DFT results

Compound	Space group	Case	experiment	Theory	Remark	Result
monoclinic In4BAs2PSb2	Cm, No. 8	-	-	PBEsol	-	atomic volume 26.4 Å³/atom
SnZnSe2	R3m	at 4 GPa	-	vdW-DF2	without LO-TO splitting	ω_max(Γ) 225 cm-1
Ca4Sn2TeSe5	C2/m	-	-	r2SCAN	-	ΔEf -1.58 eV/atom
orthorhombic Zr2TiPd2In3	Amm2, No. 38	-	-	r2SCAN	-	net magnetic moment μ 0.03 μB/atom
monoclinic Tl2In3Cl2Br3	Cm, No. 8	-	-	r2SCAN	doubtful	harmonic mean of the directional hole effective masses 0.401 mₑ
Ti3Au	P4/mmm	-1% biaxial strain in the (001) plane	unstrained Ti3Au (Pm-3m): volume = 17.83 Å³/atom (diffraction)	HSE06	-	atomic volume 16.9 Å³/atom
GaB3PAs3	Cm	-	-	SCAN+rVV10	-	effective mass of electrons 0.30 mₑ
Mg2Zn2Se3Te	Cm	-	-	PET-OMAD-S (machine-learned potential)	-	ΔEf -0.74 eV/atom
monoclinic AuSbO4	C2/c, No. 15	-	-	PET-OMAD-S (machine-learned potential)	-	atomic volume 16.6 Å³/atom
hexagonal tantalum diboride	-	+2.4% biaxial strain in the (10-10) plane	-	HSE06	doubtful; without LO-TO splitting	ω_max(Γ) 806 cm-1
hexagonal LiCaCO3F	P-6m2, No. 187	-	-	PBEsol	doubtful	harmonic mean of the directional hole effective masses 1.322 mₑ
trigonal Lu2Tl2SSe3	P3m1, No. 156	-	-	PBEsol	-	atomic volume 26.0 Å³/atom
tetragonal MgHgZn2S4	P-4m2, No. 115	-	-	HISS	-	calculated bandgap 2.89 eV
TaTiZn4	Pmmm	-	-	HSE03	-	electronic density of states near the Fermi level (within about 0.2 eV) 0.399 states/eV per atom
tetragonal Zr5Nb3	P4/mmm, No. 123	-	-	r2SCAN+D3(BJ)-ATM	-	ΔEf 0.13 eV/atom
Si3C	Pmn21	-1% biaxial strain in the (100) plane	-	AM05	-	atomic volume 14.4 Å³/atom
monoclinic CrCuTe4	P2/m, No. 10	-	-	PBEsol+SOC	-	electronic density of states near the Fermi level (within about 0.2 eV) 0.408 states/eV per atom; maximum site-projected spin moment 2.840 μ_B; maximum on-site orbital magnetic moment (absolute value) 0.003 μ_B
tetragonal CuHg2GaSe4	I-4, No. 82	-	-	SevenNet-0 (machine-learned potential)	-	C44 18.97 GPa; νH 0.372; isotropic aggregate VP 3.187 km s⁻¹; polycrystalline transverse sound velocity 1.440 km s⁻¹; θD from the mean sound velocity 162.3 K
rhombohedral TiNb3S8	R3m, No. 160	-	-	HSE06+D3(BJ)	-	ΔEf -1.31 eV/atom
trigonal In6P3As2Sb	P3m1, No. 156	-	-	SCAN0	-	calculated lowest direct band-gap energy E_dir 0.605 eV
rhombohedral In2GaAl2As5	R3m, No. 160	-	-	r2SCAN	-	mass density 4.830 g/cc; average nearest-neighbour interatomic distance 2.489 angstrom; lattice parameter a 4.132 angstrom; c 50.76 angstrom; mean distance d_avg of the 4 nearest atoms from the As site 2.535 angstrom
cubic MgNbIrZn	F-43m, No. 216	-	-	optPBE-vdW	-	ΔEf -0.38 eV/atom
tetragonal Ba2IBr3	P-4m2, No. 115	-	-	DD-PBE0	-	calculated bandgap 6.29 eV
hexagonal Rh (rhodium metal)	P63/mmc, No. 194	-1% biaxial strain in the (0001) plane	-	LDA	-	electronic density of states near the Fermi level (within about 0.2 eV) 1.368 states/eV per atom; mean Fermi velocity ⟨vF⟩ 4.462 10⁵ m/s; strain-induced change in total energy 5.089 meV atom⁻¹; average in-plane stress (tensile positive) -6.635 GPa
wurtzite silicon carbide	-	+2.4% biaxial strain in the (11-20) plane, other dimensions held	unstrained SiC (3C (zinc blende), F-43m): highest zone-centre phonon = 797.5 cm⁻¹ (292 K, FTIR reflectance)	r2SCAN	without LO-TO splitting	ω_max(Γ) 795 cm-1
Sr2RuRhSi2	P-4m2	-	-	mBEEF	doubtful: it includes the strain energy of another functional's geometry	ΔEf -0.68 eV/atom
tetragonal Na2HgTe2	I4/mmm, No. 139	-	-	PBEsol	-	lowest Γ-point phonon frequency excluding acoustic modes (imaginary reported as negative) -27.63 cm-1; onset of the high-absorption region (α ≥ 10/μm) 2.637 eV; spectral reflectance at 589 nm 23.25 %; 589 nm refractive index 2.843; 589 nm extinction coefficient 0.220; 193 nm refractive index 1.233
trigonal InGeO3	P-31m, No. 162	-	-	LDA	-	C33 147.3 GPa; C44 31.52 GPa; νH 0.327; isotropic aggregate VP 5.658 km s⁻¹; polycrystalline transverse sound velocity 2.871 km s⁻¹; θD from the mean sound velocity 395.5 K
rhombohedral Pb8Si7C	R3m, No. 160	-	-	optPBE-vdW	-	electronic density of states near the Fermi level (within about 0.4 eV) 0.218 states/eV per atom
Ca2Ag	I4/mcm	-	-	PET-OMat-S (machine-learned potential)	without LO-TO splitting	ω_max(Γ) 167 cm-1
LiIBr2	R-3m	-	-	PBEsol	doubtful	static dielectric constant 12.3
tetragonal Zr2N2O	I4/mmm, No. 139	-	-	PBEsol	doubtful	effective mass of electrons 0.32 mₑ